Ru [Fm-3m, no. 225] by GGA-PBEsol → near-Fermi-level density of states (DOS, window half-width ≈ 0.4 eV) 1.075 states/eV per atom, G_VRH 198.2 GPa, Young's modulus (Voigt–Reuss–Hill average) 498.7 GPa, elastic stiffness constant C11 520.4 GPa, elastic stiffness constant C12 256.0 GPa, elastic stiffness constant C44 259.9 GPa; vs expt.: Ru (P63/mmc): Young's modulus = 412 GPa; Ru (hcp, P63/mmc): shear modulus = 173 GPa
Au [I4/mmm, no. 139], (001)-oriented surface, 5.7 Å thick by GGA-PBEsol (remark: doubtful) → near-Fermi-level density of states (DOS, window half-width ≈ 0.2 eV) 0.317 states/eV per atom
ZrCuSiAs [P4/nmm, no. 129], Hf_Zr defect, 1/8 substitution by WC → near-Fermi-level density of states (DOS, window half-width ≈ 0.4 eV) 0.184 states/eV per atom
Ge2N2O [Cmc2_1, no. 36], (110)-oriented surface, 19.7 Å thick by r²SCAN → calculated lowest direct bandgap 2.749 eV
B1 ZnO, (110)-oriented surface, 10.7 Å thick by PBEsol+U (remark: doubtful: the gap is so narrow that the bands may be crossed or inverted) → calculated lowest direct bandgap 0.137 eV; vs expt.: bulk ZnO (P63mc): band gap = 3.37 eV (powder, 10 K, photoluminescence)
zinc-blende SiGe [F-43m], (110) surface, 15.8 Å film, hydrogen-capped by r²SCAN (remark: doubtful: it includes the strain energy of another functional's geometry) → excess energy per unit surface area vs. the bulk and free H2 molecules 0.232 J/m^2
Sr4HfZrTi2O12 [Pmm2, no. 25] by GGA-PBEsol → volumetric mass density 5.768 g/cc, mean nearest-neighbor separation 2.059 angstrom, a 5.713 angstrom, b-axis lattice constant 7.922 angstrom, lattice constant c 5.775 angstrom, average distance from Hf to its 6 nearest neighbors 2.043 angstrom
MnP-type NiSi [Pnma, no. 62], (001)-oriented surface, 11.2 Å thick by AM05 → near-Fermi-level density of states (DOS, window half-width ≈ 0.2 eV) 0.387 states/eV per atom
HfTi2CN2 [I4mm, no. 107] by revTPSS (remark: doubtful: the k-mesh, or the interpolation on it, may be too coarse) → near-Fermi-level density of states (DOS, window half-width ≈ 0.4 eV) 0.308 states/eV per atom
GeCrTe3 [R-3, no. 148] by HSE → calculated band-gap energy 0.8 eV; vs expt.: band gap = 0.6 eV (indirect, approximate)
MoReS4 [Pm, no. 6], atomically thin sheet, 2L by PBE+D3(BJ) → cleavage energy 0.6 J/m^2
B4N3P [R-3m, no. 166] by PBE+D3(BJ) → formation energy per atom -0.7 eV/atom